Simulation summary

Calculations on BeCu2GeS4 (space group Ama2) with DFT-LDA yield a volume of 16.6 Å³/atom.
In experiments on Sr3GeO (Pnma) at ambient pressure, the volume is 25.73 Å³/atom (diffraction). With DFT (PBEsol), we obtain for Sr3GeO (space group Pnma) (at 4 GPa) a volume of 23.6 Å³/atom.
With PBEsol+D3(BJ), we obtain for Be₂F₃I (space group Cm, monoclinic) a volume of 18.3 Å³/atom.
Calculations on CdRu₄Y₆Zn (space group P4/mmm, tetragonal) (at a pressure of 3 GPa) with PET-MAD-S 1.6 (machine-learned potential) yield a volume of 20.4 Å³/atom.
Calculations on Nb₇Si (space group I4/mmm, tetragonal) with MACE-MPA-0 (machine-learned potential) yield a volume of 17.4 Å³/atom.
Calculations on AgNa₂S₆Tl₃ (space group C2/m, monoclinic) (biaxially strained by +2.25% in the (001) plane) with PET-MAD-S 1.6 (machine-learned potential) yield a volume of 22.2 Å³/atom.
With r2SCAN meta-GGA, we obtain for NiIn5 (space group I4/mcm) a volume of 22.2 Å³/atom.
Calculations on Cd₅S₃SeTe (space group R3m, rhombohedral) with r2SCAN meta-GGA yield a volume of 22.3 Å³/atom.
With DFT (PBEsol), we obtain for Au₆Sn₅ (space group C2/m, monoclinic) a volume of 21.5 Å³/atom.
Calculations on La₃MgO (space group Pm-3m, cubic) (uniaxially strained by -2% along [001]) with MACE-MPA-0 (machine-learned potential) yield a volume of 26.3 Å³/atom.
With r2SCAN meta-GGA, we obtain for BeGa2SiN4 (space group I-42m) a volume of 9.8 Å³/atom.
With r2SCAN meta-GGA, we obtain for Au₂BiSn (space group R-3m, rhombohedral) a volume of 24.2 Å³/atom.
Calculations on MnPd₈ (space group I4/mmm, tetragonal) (AFM, alternating (101) planes) with DFT (PBEsol) yield a volume of 14.4 Å³/atom.
With r2SCAN meta-GGA, we obtain for AlO₃Si (space group P-31m, trigonal) (uniaxially strained by +1% along [1-100]) a volume of 10.8 Å³/atom.
Calculations on Ba₂CuO₃ (space group Immm, orthorhombic) with r2SCAN meta-GGA yield a volume of 17.0 Å³/atom.
Experiment gives unstrained Cu2HgSe4Sn (I-42m) a volume of 24.25 Å³/atom (diffraction). Calculations on stannite Cu₂HgSe₄Sn (biaxially strained by -1% in the (001) plane) with DFT (PBEsol) yield a volume of 24.1 Å³/atom.
With PET-OMat-S (machine-learned potential), we obtain for Ta2Co2Ag (space group P4/mbm) a volume of 14.9 Å³/atom.
With DFT (PBEsol), we obtain for Be₂Cd₃STe₄ (space group Cm, monoclinic) a volume of 26.8 Å³/atom.
In experiments on unstrained IrO2 (P42/mnm), the volume is 10.68 Å³/atom (diffraction). With PET-OMat-S (machine-learned potential), we obtain for pyrite IrO₂ (biaxially strained by +3% in the (001) plane) a volume of 10.3 Å³/atom.
Calculations on In2B3N5 (space group I-4m2) with DFT (PBEsol) yield a volume of 9.0 Å³/atom.
Calculations on CuGa₂Hf₂Ni₃ (space group P3m1, trigonal) (uniaxially strained by -1.5% along [0001]) with PET-OMat-S (machine-learned potential) yield a volume of 14.5 Å³/atom.
With DFT-LDA, we obtain for LiCd2GaSe4 (space group I-4) a volume of 24.7 Å³/atom.
As measured, In7Te10 (R32) at ambient pressure has a volume of 35.52 Å³/atom (diffraction). Calculations on In₇Te₁₀ (space group R32, rhombohedral) (at a pressure of 4.5 GPa) with DFT (PBEsol) yield a volume of 30.8 Å³/atom.
Experimentally, CsF6Re (R-3) has a volume of 18.11 Å³/atom (diffraction). With DFT (PBEsol), we obtain for CsF₆Re (space group R-3, rhombohedral) a volume of 18.6 Å³/atom.
Calculations on Al₂CuTi₂ (space group R3m, rhombohedral) with DFT (PBEsol) yield a volume of 15.5 Å³/atom.
With r2SCAN meta-GGA, we obtain for BaRu₂Sb₂ (space group I4/mmm, tetragonal) a volume of 24.6 Å³/atom.
With PET-MAD-S 1.6 (machine-learned potential), we obtain for B₂Ru₃Si₂ (space group Cmmm, orthorhombic) a volume of 10.8 Å³/atom.
With BEEF-vdW, we obtain for VMo8 (space group I4/mmm) (+1.6% biaxial strain in the (001) plane) a volume of 16.0 Å³/atom.
Calculations on GeHfSiTi (space group P2₁/m, monoclinic) with DFT (PBEsol) yield a volume of 16.2 Å³/atom.
With DFT (PBEsol), we obtain for Al₂Mg₄Y₃ (space group C2/m, monoclinic) a volume of 23.6 Å³/atom.
With r2SCAN meta-GGA, we obtain for Ba₂BiLuO₆ (space group R-3, rhombohedral) a volume of 15.6 Å³/atom.
Calculations on Mg2Co2Si (space group P4/mbm) with DFT (PBEsol) yield a volume of 13.9 Å³/atom.